Calculated properties

Calculations on the As_{Sb} defect in Y₃SbO₇ in Cmcm, No. 63 (substituted fraction x = 1/4) with DD-PBE0 yield a calculated largest energy gap near the Fermi level of 5.720 eV and a calculated energy of the lowest unoccupied state relative to the highest occupied state of 5.720 eV. With PBE0-1/3, we obtain for Nb substituting for Ta in LaTaO4 in Cmc21 (1 in 4) a calculated largest energy gap near the Fermi level of 6.378 eV and a calculated energy of the lowest unoccupied state relative to the highest occupied state of 6.378 eV. With HSE06, we obtain for the As_{Se} defect in Pb₃S₂Se in C2/c, No. 15 (substituted fraction x = 1/6) a calculated largest energy gap near the Fermi level of 0.561 eV and a calculated energy of the lowest unoccupied state relative to the highest occupied state of 0.000 eV. Calculations on the Y_{Ba} defect in Ruddlesden-Popper SnBa₂O₄ (substituted fraction x = 1/10) with PBEsol yield a calculated largest energy gap near the Fermi level of 2.231 eV and a calculated energy of the lowest unoccupied state relative to the highest occupied state of 0.000 eV. With AK13, we obtain for GeNO2 in Pm a calculated largest energy gap near the Fermi level of 4.184 eV and a calculated energy of the lowest unoccupied state relative to the highest occupied state of 4.184 eV. Calculations on Sr substituting for Nb in InNbO4 in P2/c (1 in 4) with AM05 yield a calculated largest energy gap near the Fermi level of 2.574 eV and a calculated energy of the lowest unoccupied state relative to the highest occupied state of 0.125 eV. With HSE06, we obtain for Mg₂RaS₃ in Immm, No. 71 a calculated largest energy gap near the Fermi level of 3.061 eV and a calculated energy of the lowest unoccupied state relative to the highest occupied state of 3.061 eV. With RS-DDH, we obtain for the Ge_{Co} defect in GaCoCr₂O₆ in R3, No. 146 (substituted fraction x = 1/4) a calculated largest energy gap near the Fermi level of 1.937 eV, a calculated energy of the lowest unoccupied state relative to the highest occupied state of 0.093 eV, a M_tot per cell of 31 μ_B and a maximum local spin moment of 2.539 μ_B. With BEEF-vdW, we obtain for a sheet of ordered PtS₀.₅Se₁.₅ a calculated largest energy gap near the Fermi level of 1.381 eV and a calculated energy of the lowest unoccupied state relative to the highest occupied state of 1.381 eV. Calculations on GaIn₆As₆Sb in P1, No. 1 with HSE06 yield a calculated largest energy gap near the Fermi level of 0.277 eV and a calculated energy of the lowest unoccupied state relative to the highest occupied state of 0.277 eV. Experimentally, undoped TiO2 (anatase, I41/amd) has a band gap of 3.14 eV (powder, single-beam photoacoustic spectroscopy). With r²SCAN, we obtain for the Ge_{O} defect in anatase TiO₂ (substituted fraction x = 1/20) a calculated largest energy gap near the Fermi level of 1.844 eV and a calculated energy of the lowest unoccupied state relative to the highest occupied state of 0.441 eV. Calculations on the Te_{Sb} defect in Sr₂SbBr in R3̄m, No. 166 (substituted fraction x = 1/7) with HSE06 yield a calculated largest energy gap near the Fermi level of 1.560 eV and a calculated energy of the lowest unoccupied state relative to the highest occupied state of 0.000 eV. Calculations on the neutral Vac_{F} defect in CrLi₂O₂F in P3̄m1, No. 164 (24 atoms per supercell) with WC (remark: not the ground state) yield a calculated largest energy gap near the Fermi level of 0.429 eV and a calculated energy of the lowest unoccupied state relative to the highest occupied state of 0.000 eV. With r²SCAN, we obtain for In substituting for Ti in ZnTiN2 in Pna21 (1 in 8) a calculated largest energy gap near the Fermi level of 2.730 eV and a calculated energy of the lowest unoccupied state relative to the highest occupied state of 0.000 eV. With SCAN+rVV10, we obtain for the Rh_{Ru} defect in RuMg₂H₄ in Cmcm, No. 63 (substituted fraction x = 1/8) a calculated largest energy gap near the Fermi level of 1.053 eV and a calculated energy of the lowest unoccupied state relative to the highest occupied state of 0.000 eV. Measurements on undoped MgGeO3 (Pbca) find an optical gap of 5.68 eV (polycrystal, 295 K, diffuse reflectance). Calculations on the Ru_{Ge} defect in MgGeO₃ ilmenite (substituted fraction x = 1/8) with PBEsol yield a calculated largest energy gap near the Fermi level of 1.570 eV and a calculated energy of the lowest unoccupied state relative to the highest occupied state of 0.154 eV. With DD-PBE0, we obtain for the neutral Vac_{O} defect (next to 1 Cd, 1 Mg and 2 Zn) in Zn₄CdMgO₆ in P3, No. 143 (36 atoms per supercell) a calculated largest energy gap near the Fermi level of 3.121 eV and a calculated energy of the lowest unoccupied state relative to the highest occupied state of 3.121 eV. Calculations on the neutral Vac_{Tl} defect (site 2 of 2) in TlRbBr₃ in R3̄, No. 148 (40 atoms per supercell) with r²SCAN (remark: doubtful: the result may have an error that comes from the set-up or the analysis) yield a calculated largest energy gap near the Fermi level of 0.945 eV. Calculations on the neutral Vac_{Cs} defect in Mg₄CsAs₃ in P4/mmm, No. 123 (32 atoms per supercell) with HSE06 yield a calculated largest energy gap near the Fermi level of 1.823 eV and a calculated energy of the lowest unoccupied state relative to the highest occupied state of 0.000 eV. In the lab, TiZn2O4 (Fd-3m) shows an optical gap of 3.56 eV (cubic inverse spinel, direct Tauc plot, phase assigned within multiphase powder, diffuse reflectance Tauc plot). Calculations on TiZn₂O₄ in Fd3̄m, No. 227 with HSE06 yield a calculated largest energy gap near the Fermi level of 5.152 eV and a calculated energy of the lowest unoccupied state relative to the highest occupied state of 5.152 eV. With HSE06, we obtain for a neutral Zn-on-Cd antisite (next to 4 S) in CdZn3S3Se in P3m1 (48-atom cell) a calculated largest energy gap near the Fermi level of 1.780 eV and a calculated energy of the lowest unoccupied state relative to the highest occupied state of 1.780 eV. With HSE06, we obtain for K₅F₄Cl in R3̄m, No. 166 a calculated largest energy gap near the Fermi level of 6.075 eV and a calculated energy of the lowest unoccupied state relative to the highest occupied state of 6.075 eV. Calculations on CoK₅PoO₂ in P4/mmm, No. 123 with B1WC (remark: doubtful) yield a calculated largest energy gap near the Fermi level of 1.881 eV. Measurements on undoped Sb2S3 (orthorhombic, Pnma) find a band gap of 1.7 eV (300 K). Calculations on a vanadium atom occupying a Sb lattice site (3-fold site) in stibnite Sb₂S₃ in Pnma, No. 62 (12.5% V-doped) with HSE06 yield a calculated largest energy gap near the Fermi level of 1.454 eV, a calculated energy of the lowest unoccupied state relative to the highest occupied state of 1.454 eV, a M_tot per cell of 2 μ_B and a maximum local spin moment of 1.890 μ_B.